Simulation summary

Task: estimate the optB86b-vdW result for Cd₆SSe₂Te₃ (space group C2) (remark: doubtful: it includes the strain energy of another functional's geometry).
Answer: ΔEf -0.38 eV atom⁻¹

Task: estimate the GGA-PBEsol result for Ag₄SrPSb (space group R3m).
Answer: volume per atom 20.8 Å³/atom

Q: What does GGA-PBEsol give for Ni3Cu3Al2 (space group P-4m2) (-1% biaxial strain in the (110) plane)?
A: The a is 3.651 Å, the cell parameter along the c axis is 6.750 Å, the ρ is 7.767 g/cm³, the mean nearest-neighbor separation is 2.469 Å, the smallest first-neighbour distance of nickel is 2.453 Å and the distance from nickel to the furthest atom in its first coordination sphere is 2.605 Å.

Q: What does GGA-PBEsol give for VFeO₄ (space group Cmcm) ([010]–[001] shear strain: +1.5%)?
A: The net spin moment is 0.80 Bohr magnetons per atom.

Task: estimate the GW (G0W0 from PBE) result for CdI2-type MgI₂ (space group P3̄m1).
Answer: calculated direct gap Eg,dir 5.462 eV

Task: estimate the rev-vdW-DF2 result for SnZnO2 (space group P4/nmm).
Answer: effective mass of electrons 0.37 m0

Task: estimate the PET-OMat-S (machine-learned potential) result for Au₂P₃ (space group C2/m) (under an applied pressure of 6 GPa).
Answer: volume per atom 18.2 Å³/atom
As measured, Au2P3 (C2/m) at ambient pressure has a volume of 18.77 Å³/atom (diffraction).

Q: What does SevenNet-0 (machine-learned potential) give for NiTi2S2Se2 (space group C2/m)?
A: The volume per atom is 17.2 Å³/atom.

Q: What does PBE0 give for LuTlTe2 (space group I4/mcm)?
A: The calculated energy gap is 2.19 eV.

Task: estimate the SevenNet-l3i5+D3(BJ) (machine-learned potential) result for Mg₂PI (space group R3m).
Answer: lowest q = 0 optical phonon frequency ν_opt (minus sign if imaginary) 24.22 cm^-1

Q: What does DFT-LDA give for rock-salt TiC (space group Fm-3m)?
A: The volume per atom is 9.7 Å³/atom.
When it is measured, the volume is 10.13 Å³/atom (diffraction).

Q: What does GGA-PBEsol give for wurtzite SiGe?
A: The volume per atom is 21.4 Å³/atom.